With DFT (r2SCAN), we obtain for BaGe2P2 (P42mc) a formation energy of -0.6 eV per atom. With DFT (r2SCAN), we obtain for CsNpO4 (P4/mmm) a net magnetic moment of 0.0 μB per atom. With DFT (r2SCAN), we obtain for RbSCN (Cm) a density of 2.13 g/cm³ and a cohesive energy of 4.53 eV/atom. With DFT (r2SCAN), we obtain for La3Pd3GaP2 (P63/mmc) a formation energy of -1.2 eV per atom. Calculations on RaO (Fm-3m) with DFT (r2SCAN) yield a formation energy of -2.5 eV per atom. With DFT (r2SCAN), we obtain for Y2ScPt3 (Pnma) a volume of 21 Å³ per atom. With DFT (r2SCAN), we obtain for ErPd2Si (Pnma) (remark: 4f moments left out) a net magnetic moment of 0.0 μB per atom. As measured, it has a saturation moment per atom of 1.66 μB (Fe3C type). Calculations on Th3Pt3As4 (I-43d) with DFT (PBE) yield a formation energy of -1.2 eV per atom. Calculations on RbPbF3 (rubidium lead trifluoride) (Pna21) with DFT (r2SCAN) yield a calculated band gap of 4.3 eV. Calculations on MnRhPdSb (F-43m) with DFT (r2SCAN) yield a formation energy of -0.4 eV per atom. With DFT (r2SCAN), we obtain for Ce2RuIr3 (R-3m) (no spin) a shear modulus of 51 GPa and a Young's modulus of 142 GPa. Calculations on Hg2WO4 (mercury(I) tungstate) (C2/c) with r2SCAN+U yield a net magnetic moment of 0.0 μB per atom. With DFT (PBE), we obtain for Cs4PbMnS4 (I222) a volume of 37 Å³ per atom. With DFT (r2SCAN), we obtain for Sc2ZrSi2 (Pmc21) (no spin) a formation energy of -0.8 eV per atom. With DFT (r2SCAN), we obtain for ScVC2 (P-6m2) a formation energy of -0.6 eV per atom. With r2SCANh, we obtain for ordered Mg0.5Zn0.5P2 (Pc) a calculated least direct gap of 2.46 eV and a density of 2.78 g/cm³. With DFT (r2SCAN), we obtain for SrCaSi (Pnma) a calculated least direct gap of 0.71 eV. Calculations on Ca5Bi3O12 (P-62m) with DFT (r2SCAN) yield a density of 6.12 g/cm³, an energy above competing phases of 7 meV/atom, a cohesive energy of 4.76 eV/atom and a states at Fermi level of 0.14 per eV per atom. With DFT (PBE), we obtain for Fe2NiPt (P4/mmm) a formation energy of -0.2 eV per atom. Calculations on La2ThSnS6 (P21/m) with r2SCAN+rVV10 yield a density of 5.55 g/cm³, an energy above competing phases of 114 meV/atom and a cohesive energy of 5.67 eV/atom. Calculations on Au3ScCl6 (C2/m) with hybrid DFT (HSE06) yield a calculated band gap of 3.0 eV. Calculations on NbReO6 (P1) with r2SCAN+U yield a volume of 14 Å³ per atom. Calculations on C2N4TeS (Pc) with r2SCAN+D4 yield a density of 2.96 g/cm³ and an energy above competing phases of 471 meV/atom. Calculations on Cs3Na2Ni2F12 (Cm) with r2SCAN+U (remark: the magnetic order is undecided) yield a largest atomic moment of 0.90 μB, a magnetisation of 0.04 T and a lead of parallel spins over the best other order of 0.0 meV per magnetic atom. With DFT (r2SCAN), we obtain for BaSrTa2O7 (Immm) a volume of 14 Å³ per atom. In the lab, it shows a volume of 14.35 Å³/atom (diffraction). Calculations on Ca2Sn2Si3O12 (I41/acd) with r2SCANh yield a formation energy of -2.8 eV per atom. With hybrid DFT (HSE06), we obtain for Zn2NBr (Pna21) a calculated least direct gap of 3.38 eV. When it is measured, the band gap is 3.28 eV. Calculations on EuCO3 (P21/m) with DFT (r2SCAN) yield a formation energy of -2.4 eV per atom. With RPBE, we obtain for Cu3ScAl4O12 (Im-3) (compare: mixture) a volume in RPBE of 9.33 Å³ per atom and a formation energy in RPBE of -1.868 eV per atom. Calculations on ScTi4S5 (P-6m2) with DFT (r2SCAN) (remark: the magnetic order is undecided) yield a net magnetic moment of 0.0 μB per atom. With r2SCAN+rVV10, we obtain for RbSiF5 (I4/mmm) a formation energy of -3.4 eV per atom. With DFT (r2SCAN), we obtain for Fe2Co2RhIr3 (P4mm) a volume of 13 Å³ per atom.